{"compound": "TlScTe2", "space_group": "I4/mcm", "method": "r2SCAN+rVV10", "remark": "without LO-TO splitting", "top optical phonon [cm⁻¹]": 278}
{"compound": "Ag3PS4", "space_group": "Cm", "method": "at 0 K, r2SCAN", "largest clamped Pockels coefficient r [pm/V]": 4.10, "clamped n³r in the best direction [pm/V]": 65.8, "largest clamped n³r over the permittivity along the field [pm/V]": 7.08}
{"compound": "Li2CN2", "space_group": "I4/mmm", "method": "DFT-r2SCAN", "static permittivity": 10.4}
{"compound": "SrIrPb3", "space_group": "I4mm", "method": "DFT-r2SCAN", "density [g/cm³]": 10.45, "energy above competing phases [meV/atom]": 81, "cohesive energy [eV/atom]": 3.76, "states at Fermi level [per eV per atom]": 0.32}
{"compound": "KSnTaS5", "space_group": "P1", "method": "r2SCAN+rVV10", "volume [Å³ per atom]": 25.9}
{"compound": "RbMg2GaF6", "space_group": "R3m", "method": "DFT-r2SCAN", "calculated least direct gap [eV]": 5.20}
{"compound": "Mg3(BO3)2", "space_group": "Pnnm", "system": "gap: G0W0", "method": "the Bethe-Salpeter equation (on r2SCAN's bands)", "binding energy of the lowest singlet exciton by the Bethe-Salpeter equation [eV]": 1.470, "height of the first bright exciton above the lowest singlet [meV]": 130, "separation of the lowest singlet from the first that isn't dark [meV]": 130, "total oscillator strength of the first bright exciton [per nm³]": 0.13, "best-polarised oscillator strength of the first bright exciton [per nm³]": 0.4, "height of the lowest singlet exciton above the lowest triplet [meV]": 149.6}
{"compound": "Li4Ni5Al9", "space_group": "P-3m1", "method": "phonons alone in PBEsol, at 300 K", "mean free path of electrons at 300 K [nm]": 17.4}
{"compound": "CeTh2O4Se2", "space_group": "I4mm", "system": "temperature: 300", "method": "DFT-PBEsol", "mean width of the phonons, as a share of their frequency, at 300 K by the Boltzmann equation in PBEsol [%]": 1.7, "free path beyond which half of the heat is carried at 300 K by the Boltzmann equation in PBEsol [nm]": 29.1}
{"compound": "LuSI", "space_group": "R-3m", "method": "r2SCAN, averaged at 300 K", "mean hole mass [mₑ]": 0.80}
{"compound": "TaO(PO4)", "space_group": "P2_1", "method": "DFT-r2SCAN", "volume [Å³ per atom]": 12.8, "expt.": "TaO(PO4) (P21/c): volume = 14.08 Å³/atom (diffraction)"}
{"compound": "SrCuSn2", "space_group": "Cmcm", "method": "DFT-r2SCAN", "width of the hyperbolic range of photon energy [eV]": 0.00, "chroma C*": 4, "lightness L*": 76, "redness a*": -1, "yellowness b*": 4, "least plasma energy over polarisations [eV]": 2.44}